Calculated properties

La2RuAlO6 in I4/m, -0.75% biaxial strain in the (001) plane by PBE -> net moment 0.10 μB/atom
KNiF3 in #123, at 1.5 GPa by HSE06 -> net moment 0.00 μB/atom
MnGe in P213 by r²SCAN+rVV10 -> net moment 1.21 μB/atom; vs experiment: saturation moment per atom = 1 μB (cubic B20 (FeSi type), ceramic, high-field magnetisation)
CsRbCrO3 in Cmce by PBE+U -> net moment 0.00 μB/atom
NiCl2, 2D sheet, on the lattice of ZnCl2 by HSE06 -> net moment 0.67 μB/atom
Al3V3As8 in #146 by PBEsol -> net moment 0.57 μB/atom
FeMo2 in #164, P-3m1 order with 42% unlike pairs by r²SCAN+rVV10 -> net moment 0.82 μB/atom
MnFeBr4, 2D sheet, +2% uniaxial strain in its plane, at right angles to a shortest lattice vector by r²SCAN -> net moment 1.50 μB/atom
Mg2CuZnO4 in #38 by LDA -> net moment 0.12 μB/atom
PrTl3 in Pm-3m by PBE (remark: not the ground state) -> net moment 0.65 μB/atom
ZnFeC2O6 in #148 by r²SCAN+rVV10 -> net moment 0.40 μB/atom
Ru2FeSn in #225 by revPBE -> net moment 1.04 μB/atom; vs experiment: saturation moment per atom = 0.825 μB (Heusler, 77 K, in a field of 7 kOe)
VSnS4, 2D sheet by PBE -> net moment 0.12 μB/atom
Bi2FeAlO6 in #38 by PBEsol (remark: not the ground state) -> net moment 0.36 μB/atom
mu-Ta7Fe6, -0.8% biaxial strain in the (0001) plane by PBEsol -> net moment 0.51 μB/atom
calcite-type FeBO3, +1.6% uniaxial strain along [0001], other dimensions held by PBEsol (remark: not the ground state) -> net moment 0.94 μB/atom
Ta2HfTiO8 in #71 by r²SCAN -> net moment 0.13 μB/atom
Cr2OSe in R-3m by PBE+U -> net moment 2.00 μB/atom
Ni2SeO in #123, at 7.5 GPa by PBEsol (remark: doubtful) -> net moment 0.00 μB/atom
MnZn3SeTe3 in #38, at 4 GPa by PBEsol -> net moment 0.62 μB/atom
Ag2CoGe2O6 in Fdd2 by PBE+U -> net moment 0.27 μB/atom
CsCoHfO4 in #44 by PBE+U -> net moment 0.00 μB/atom
SnGeRhVTe6, sheet, +1.2% biaxial strain in its plane by PBE -> net moment 0.20 μB/atom
CoNiAl2 in #6, +1.6% biaxial strain in the (001) plane by LAK -> net moment 0.33 μB/atom
FePtNi2 in #166, -0.5% uniaxial strain along [0001] by PBEsol -> net moment 1.06 μB/atom
NiPSe3 in #146, +1.5% biaxial strain in the (0001) plane by r²SCAN+rVV10 -> net moment 0.00 μB/atom
CsMnI3 in P63/mmc, -3.6% biaxial strain in the (0001) plane, other dimensions held by r²SCAN -> net moment 0.00 μB/atom
TiAg in #221 by PW91 -> net moment 0.54 μB/atom
alpha-MnS by revPBE (remark: not the ground state) -> net moment 2.38 μB/atom
W2MoReSe8 in #156, -2.25% biaxial strain in the (10-10) plane by LDA -> net moment 0.00 μB/atom
VBrCl in Cm, +1% uniaxial strain along [100] by optB88-vdW -> net moment 0.00 μB/atom
SbFeO3 in #161, -0.5% biaxial strain in the (0001) plane by revTPSS -> net moment 0.00 μB/atom